Calculated properties

Np2Te3 (Pnma, no. 62)
functional: r2SCAN+rVV10
crystallographic density Dx: 8.93 g/cm³
formation energy with respect to competing phases: -79 meV per atom
crystal binding energy relative to isolated atoms: 4.85 eV atom⁻¹

Al4BFGaHNa8O26Si6 (P1, no. 1)
functional: derived from HSE06, and from the study of self-trapping (r2SCAN, with the carrier's self-interaction removed), with any spin-orbit correction
calculated separation of the self-trapped hole level from the CBM (any SOC correction included in the gap): 1.52 eV

Ag2CaO4 (I41/a, no. 88)
functional: r2SCAN meta-GGA
crystallographic density Dx: 5.99 g/cm³
formation energy with respect to competing phases: -61 meV per atom
crystal binding energy relative to isolated atoms: 3.85 eV atom⁻¹

AsC2La2 (Cmmm, no. 65)
functional: r2SCAN meta-GGA
magnetization M: 0.00 μ_B/atom

CoMoP (P-62m, no. 189)
functional: r2SCAN meta-GGA
crystallographic density Dx: 8.60 g/cm³
formation energy with respect to competing phases: 7 meV per atom
crystal binding energy relative to isolated atoms: 5.13 eV atom⁻¹
DOS at EF: 0.51 per eV per atom

O13Sc2Zr5 (R3, no. 146)
functional: r2SCAN meta-GGA
heat of formation: -3.73 eV atom⁻¹

Bi2Ga4O9 (Pbam, no. 55)
functional: r2SCANh
V/N: 12.9 Å3/atom
measured: volume = 11.52 Å³/atom (293 K, diffraction)

PdPt2Sn (P4/mmm, no. 123)
functional: r2SCAN meta-GGA
Wulff-averaged surface energy: 1.51 J/m²
Wulff area fraction of the main facet family: 41 %
flatness of the Wulff construction: 1.04
particle elongation (Gibbs–Wulff construction): 1
equilibrium crystal shape (ECS) sphericity Ψ: 0.95
energy of formation for a particle 5 nanometres in size: -0.256 eV atom⁻¹

Ca3Lu2Ge5 (Pnma)
functional: r2SCAN meta-GGA
V/N: 23.0 Å3/atom

ordered LaGe0.5Si1.5 (Imm2, no. 44)
functional: HSE06 hybrid DFT
heat of formation: -0.70 eV atom⁻¹

KScZrTaN4 (R3m)
functional: r2SCAN meta-GGA
V/N: 12.8 Å3/atom

Ag2Hg2InO12V3 (Cc, no. 9)
functional: r2SCAN meta-GGA
B0: 87 GPa

N2Zr3(01-12) surface (R-3c, no. 167)
functional: r2SCAN meta-GGA
WF: 2.94 eV

Si4Zr5 (P41212, no. 92)
functional: r2SCAN meta-GGA
particle elongation (Gibbs–Wulff construction): 1.03
flatness of the Wulff construction: 1
Wulff area fraction of the main facet family: 30 %
Wulff-averaged surface energy: 1.95 J/m²
energy of formation for a particle 5 nanometres in size: -0.673 eV atom⁻¹
equilibrium crystal shape (ECS) sphericity Ψ: 0.97

F5LiOTe (P1, no. 1)
functional: r2SCAN meta-GGA
G: 14 GPa
E-modulus: 34 GPa

Al17Hf4LiZn2 (Cmmm, no. 65)
functional: r2SCAN meta-GGA
crystallographic density Dx: 5.52 g/cm³
formation energy with respect to competing phases: 42 meV per atom
crystal binding energy relative to isolated atoms: 4.07 eV atom⁻¹
DOS at EF: 0.32 per eV per atom

Hf3S9Sc2 (P-3m1, no. 164)
functional: r2SCAN+rVV10
crystallographic density Dx: 4.81 g/cm³
formation energy with respect to competing phases: 42 meV per atom
crystal binding energy relative to isolated atoms: 5.93 eV atom⁻¹

BaCsFO6Ta2 (P4/mmm, no. 123)
functional: HSE06 hybrid DFT
calculated smallest direct band-gap energy Eg,dir: 4.92 eV
calculated band gap with SOC: 4.18 eV
crystallographic density Dx: 6.89 g/cm³
formation energy with respect to competing phases: 3 meV per atom

Al3Mo4O20U (P1, no. 1)
functional: r2SCAN+U
calculated smallest direct band-gap energy Eg,dir: 1.09 eV

PSn (P-3m1, no. 164)
functional: r2SCAN+rVV10
V/N: 25.5 Å3/atom

Al2CoOs (Fm-3m, no. 225)
functional: r2SCAN meta-GGA
magnetization M: 0.00 μ_B/atom

Po3Y2 (R-3m, no. 166)
functional: HSE06 hybrid DFT
calculated smallest direct band-gap energy Eg,dir: 2.01 eV
calculated band gap with SOC: 0.56 eV

CoSiY (P4/nmm, no. 129)
functional: r2SCAN meta-GGA
remark: the magnetic order is undecided
largest atom-resolved magnetic moment: 0.10 μB
saturation magnetization: 0.06 T
magnitude of the spin polarisation of the Fermi-level density of states: 22 %
energy by which FM order is favored over the best competing order: 2 meV per magnetic atom

Re5W3Zr4 (R-3m, no. 166)
functional: r2SCAN meta-GGA
V/N: 17.8 Å3/atom